FeAg₃ (Pmm2, orthorhombic)
functional: PET-OMat-S (machine-learned potential)
V/N: 16.5 Å³ per atom

Li₂CdSiO₄ (C2/m, monoclinic), biaxially strained by -1.2% in the (001) plane
functional: PET-OMAD-S (machine-learned potential)
V/N: 9.4 Å³ per atom
experimental value: unstrained Li2CdSiO4 (Pnma): volume 11.11 Å³/atom (diffraction)

MnFe₂Co₂Ni₇ (P4̄m2, tetragonal)
functional: MACE-MPA-0 (machine-learned potential)
V/N: 11.3 Å³ per atom

Cs₄Ge₃S₃ (Fmm2, orthorhombic), at 1 gigapascals
functional: r²SCAN
V/N: 35.0 Å³ per atom